We ran HSE06 on CGe3Sn2 (space group Cm, No. 8) and found that its density of states within about 0.4 eV of the Fermi level is 0.032 states/eV per atom.

When a (110) film of MnFe2Ge (about 8 Å thick) is calculated with AM05, the work function is 4.44 eV.

When a neutral vacant P site (site 1 of 4) in BGaIn2P4 (space group Pm, No. 6) (32-atom cell, from the pure elements) is calculated with MS1 (remark: doubtful: it includes the strain energy of another functional's geometry), the formation energy is 0.38 eV.

We ran r²SCAN on La3Lu4O12Y (space group Pm, No. 6) (remark: doubtful: it includes the strain energy of another functional's geometry) and found that its energy of mixing from LaLuO3 and YLuO3 in the Pnma structure is 6.093 meV/atom.

We ran HISS on the (100) surface of Fr4RbBr5 (space group Immm) (10.2 Å film) (remark: doubtful: it includes the strain energy of another functional's geometry) and found that its surface energy is 0.17 J/m2.

We ran MACE-MPA-0 (machine-learned potential) on the (010) face of Sr2SiO4 (strontium orthosilicate) (space group Fddd, No. 70) (5.1 Å film) and found that its surface energy is 0.66 J/m2.

We ran r²SCAN on ordered Ba0.5Sr0.5Hg2 (space group F-43m, No. 216) and found that its density of states within about 0.4 eV of the Fermi level is 0.665 states/eV per atom.

We ran GGA-PBEsol on Mo at the Si position in wurtz-stannite Cu2MgS4Si (1 in 4) and found that its net spin moment of the cell is 2 μB.

We ran GGA-PBEsol on the (10-11) face of Al6AuGe4La2 (space group R-3m, No. 166) (3.7 Å film) and found that its work function is 4.15 eV.

We ran GGA-PBEsol on Mo5W4Zr (space group P4/mmm, No. 123) and found that its density of states within about 0.2 eV of the Fermi level is 0.573 states/eV per atom, its shear modulus (Hill average) is 118.3 GPa, its Young's modulus (Hill average) is 308.4 GPa, its elastic constant C11 is 473.6 GPa, its elastic constant C12 is 160.8 GPa and its elastic constant C13 is 163.2 GPa.

We ran r²SCAN on MnSO4 (space group Cmcm) and found that its lattice constant a is 5.280 Å, its lattice constant b is 8.050 Å, its lattice constant c is 6.781 Å, its density is 3.480 g/cm³, its mean distance to the nearest neighbour is 1.577 Å and its mean distance from S to its 4 nearest neighbours is 1.477 Å. Experimentally, it has a = 5.267, b = 8.046, c = 6.848 Å (diffraction, on the paper's own axes) and a density of 3.47 g/cm³ (α, X-ray density, from lattice constants).

We ran r2SCAN+rVV10 on a neutral Sn-on-Fe antisite in FeMgO6Sn2 (space group R3, No. 146) (40-atom cell) and found that its density of states within about 0.4 eV of the Fermi level is 0.044 states/eV per atom, its spin polarisation near the Fermi level is -90.41 %, its net spin moment of the cell is 12 μB and its largest spin moment on one atom is 3.509 μB.

We ran r²SCAN on GeTaTi2 (space group P4/mmm, No. 123) and found that its formation energy is -0.40 eV/atom.

We ran GGA-PBEsol on the (110) surface of MgZrPtAg (space group F-43m) (4.6 Å film) and found that its calculated band gap is 0.00 eV.

When a neutral vacant P site (next to 2 Al and 2 In) in Al2In2N3P (space group Pm, No. 6) (32-atom cell, from the pure elements) is calculated with HSE06 (remark: doubtful: it includes the strain energy of another functional's geometry), the formation energy is 1.04 eV.

When a neutral vacant In site (site 2 of 3) in AuIn3Sr2 (space group Cm, No. 8) (24-atom cell, from the pure elements) is calculated with r²SCAN, the formation energy is 1.53 eV.